DFT results

GeSi2N4 [Pm, monoclinic], -1.2% biaxial strain in the (001) plane
functional: DFT (PBEsol)
conduction-band effective mass: 0.43 mₑ

Ni2InGe [Fm-3m]
functional: DFT (PBEsol)
wavenumber of the lowest-lying optical phonon at the Brillouin zone centre (negative if imaginary): 113.8 cm⁻¹

ordered Al0.75In0.25N [Cm, monoclinic], -1.5% uniaxial strain along [010]
functional: DFT (r2SCAN)
longest center-to-vertex distance in the In coordination polyhedron: 2.119 Å
mean ε_trans: 0.370 %

antiferrodistortive SrTiO3, -1.5% uniaxial strain along [001]
functional: PET-OMat-S (machine-learned potential)
average volume per atom: 12 Å³/atom
lab value: unstrained SrTiO3 (I4/mcm): volume = 11.84 Å³/atom (diffraction)

BaSrHf2O6 [P4/mmm], +2% biaxial strain in the (100) plane
functional: DFT (PBE)
average volume per atom: 15 Å³/atom

vacancy-ordered double perovskite K2TiCl6 [Fm-3m], +1.6% uniaxial strain along [110]
functional: DFT (r2SCAN)
computed E_gap: 2.4 eV

Hf5Zr2N7 [C2/m, monoclinic]
functional: PET-OMAD-S (machine-learned potential)
average volume per atom: 11 Å³/atom

YSc4InN6 [Cm, monoclinic], +3.6% shear strain between [010] and [001]
functional: DFT (r2SCAN)
remark: doubtful
static k value: 53

NbSTe [P-6m2, hexagonal]
functional: DFT (PBE)
remark: doubtful: it includes the strain energy of another functional's geometry
ΔH_f: -0.7 eV per atom

KF [Fm-3m, cubic], +1.6% biaxial strain in the (001) plane
functional: MACE-MPA-0 (machine-learned potential)
average volume per atom: 20 Å³/atom
lab value: unstrained KF (Fm-3m): volume = 19.11 Å³/atom (diffraction)

MgPb2TeO6 [Fm-3m], +1.5% biaxial strain in the (001) plane, other dimensions held
functional: PET-OMAD-S (machine-learned potential)
wavenumber of the lowest-lying optical phonon at the Brillouin zone centre (negative if imaginary): -144.9 cm⁻¹

MnFePt [Fmm2, orthorhombic], on the lattice of MnFeNi
functional: DFT (PBE)
magnetic moment: 0.0 μ_B/atom

ordered PtSi0.5Ge0.5 [Pmc21, orthorhombic]
functional: DFT (PBE)
a: 3.684 Å
cell length b: 6.113 Å
unit cell dimension c: 5.742 Å
density: 12.61 g/cc
average nearest-neighbor distance: 2.457 Å
shortest Si nearest-neighbour distance: 2.415 Å

anti-CdI2-type W2C
functional: AM05
average DOS within approximately ±0.2 eV of the Fermi level: 0.458 states/eV per atom
average Fermi velocity: 6.954 10⁵ m/s

zinc-blende TiSb
functional: DFT (PBEsol)
average DOS within approximately ±0.2 eV of the Fermi level: 1.436 states/eV per atom
average Fermi velocity: 2.079 10⁵ m/s
E − E(P63/mmc): 822.9 meV/atom

MoV3O8 [C2/m, monoclinic], -1.5% biaxial strain in the (001) plane
functional: DFT (r2SCAN)
magnetic moment: 0.4 μ_B/atom